At the DFT (PBEsol) level, tetragonal CoAg₃ (I4/mmm) (remark: not the ground state; doubtful: differences from other cells or methods may come from unequal k-meshes, smearings or other settings; without LO-TO splitting) shows a highest optical phonon frequency at Γ of 203 cm-1.

According to DFT (PBEsol), MgCdZn2S4 (I-42m) has an atomic volume of 21 A^3/atom.

At the DFT (PBEsol) level, Sc6Bi2PS3 (C2/m) shows a wavenumber of the lowest-lying optical phonon at the Brillouin zone centre (negative if imaginary) of 70.82 cm-1.

At the HISS level, rhombohedral TaSrN₂ (R-3m) (lattice fixed to that of CaTaN₂) shows a computed energy band gap of 0.0 eV.

At the HSE06 hybrid DFT level, trigonal Zn₅CdTe₆ (P3m1) (lattice fixed to that of MgZn₅Te₆) shows a computed energy band gap of 1.9 eV.

At the rev-vdW-DF2 level, tetragonal Ga₄YN₅ (I4/m) (remark: doubtful: it includes the strain energy of another functional's geometry) shows a ΔEf of -0.5 eV/atom.

At the DFT-LDA level, Ag2CuAsTe4 (I-4) shows a D(E) averaged from about 0.2 eV below to about 0.2 eV above EF of 0.331 states/eV per atom.

According to SevenNet-l3i5 (machine-learned potential), hexagonal Al₃PtIr₂Ti₃ (P-62m) has a ΔEf of -0.9 eV/atom.

According to r2SCAN meta-GGA, monoclinic NbTaBaO₆ (Cm) (uniaxial strain ε = -0.75% along [001]) has an a of 9.927 Å, a b lattice parameter of 3.908 Å, a lattice parameter c of 7.802 Å, a density of 5.999 g/cc, an average distance from each atom to its closest neighbor of 1.958 Å and a min. Ba–1NN distance of 2.622 Å.

According to HSE06+D3(BJ), CaCl2 (R-3m) has a computed direct band gap of 6.885 eV. In experiments on CaCl2 (Pnnm), the band gap is 10.5 eV (single crystal, XPS and quantum yield).

According to DFT (PBEsol), Mg2CdZnTe4 (I-4) has an atomic volume of 32 A^3/atom.

According to PET-MAD-S 1.6+D3(BJ) (machine-learned potential), HgZn5S4Te2 (R3) has a ΔEf of -0.7 eV/atom.

At the rMS-RPBEl level, cubic AlNiRuMo (F-43m) shows an atomic volume of 14 A^3/atom.

At the PET-MAD-S 1.6 (machine-learned potential) level, cubic AlPtNb (F-43m) shows an incompressibility of 162 GPa.

According to PBE0-1/3, tetragonal TiPbO₃ (P4mm) has a computed energy band gap of 4.4 eV.

At the MACE-MPA-0 (machine-learned potential) level, orthorhombic Al₂B₃As₃Sb₂ (Imm2) (remark: doubtful: it relaxed to a cell whose proportions differ from the given one's by over 8%) shows a ΔEf of 0.1 eV/atom.

According to SOGGA, rhombohedral Ga₂In₂AsP₃ (R3m) has an atomic volume of 23 A^3/atom.

According to DFT (PBEsol), hexagonal Ti₃Zr₃Ge₂P (P-62m) has an incompressibility of 150 GPa.

At the r2SCAN+D3(BJ) level, CH4 (I-43m) (at 1 GPa) shows a wavenumber of the lowest-lying optical phonon at the Brillouin zone centre (negative if imaginary) of 238.4 cm-1.

According to MACE-MPA-0 (machine-learned potential), K2LiSb (F-43m) has an arithmetic mean of the Voigt and Reuss shear moduli of 2.65 GPa, a Hill Young's modulus EH of 7.64 GPa, an elastic modulus C11 of 34.05 GPa, an elastic modulus C12 of 14.30 GPa, an elastic modulus C44 of 0.62 GPa and a VRH Poisson's ratio of 0.439.

According to PET-OMAD-S (machine-learned potential), half-Heusler RuTaSb (uniaxial strain ε = +3.6% along [001]) has an atomic volume of 19 A^3/atom.

At the DFT-LDA level, trigonal InTe (P-3m1) (remark: without LO-TO splitting) shows a highest optical phonon frequency at Γ of 203 cm-1.

At the HSE06 hybrid DFT level, Cu3Au-type Ir₃Nb (+1.5% isotropic strain within the (001) plane) (remark: without LO-TO splitting) shows a highest optical phonon frequency at Γ of 178 cm-1.

According to r2SCAN meta-GGA, rhombohedral PbCaS₂ (R-3m) has a static k value of 29.

According to rMS-RPBEl, ZrNb2CN2 (I4mm) has a D(E) averaged from about 0.2 eV below to about 0.2 eV above EF of 0.311 states/eV per atom.

At the DFT (PBEsol) level, rhombohedral ordered AlAs₀.₄P₀.₆ (R3m) (-1.5% isotropic strain within the (0001) plane) shows a static k value of 11.

According to MS1, trigonal V₆CO₂ (P-31m) has a D(E) averaged from about 0.2 eV below to about 0.2 eV above EF of 0.751 states/eV per atom.

At the r2SCAN+rVV10 level, HfV4Se10 (P-3m1) shows a wavenumber of the lowest-lying optical phonon at the Brillouin zone centre (negative if imaginary) of -143.2 cm-1.

At the PET-OMat-S (machine-learned potential) level, orthorhombic AgLaSrSeTe₂ (Cmcm) shows an arithmetic mean of the Voigt and Reuss shear moduli of 19.11 GPa, a Hill Young's modulus EH of 49.07 GPa, a VRH Poisson's ratio of 0.284, a polycrystalline longitudinal sound velocity of 3.261 km s⁻¹, a transverse sound velocity vt of the polycrystalline aggregate of 1.792 km s⁻¹ and a Debye temperature ΘD from the average sound velocity of 189.1 K.

At the SevenNet-0 (machine-learned potential) level, cubic PdCaF₆ (Fm-3m) shows an atomic volume of 19 A^3/atom. Experimentally, PdCaF6 (R-3) has a volume of 14.18 Å³/atom (diffraction).

At the DFT (PBEsol) level, alpha-Ti (P63/mmc) shows a D(E) averaged from about 0.2 eV below to about 0.2 eV above EF of 1.128 states/eV per atom, an average electron speed at the Fermi level of 2.705 10⁵ m/s, a direction-averaged Drude plasma frequency of 3.945 eV, an in-plane Drude plasma frequency of 3.915 eV, an intraband plasma energy for polarisation parallel to the c axis of 4.005 eV and a product of resistivity and electron mean free path, averaged over directions of 11.33 10⁻¹⁶ Ω m². When it is measured, the plasma energy is 2.52 eV (Drude fit by eye to infrared optical constants).

At the HSE06 hybrid DFT level, In2SbBi (I-42d) shows an atomic volume of 37 A^3/atom.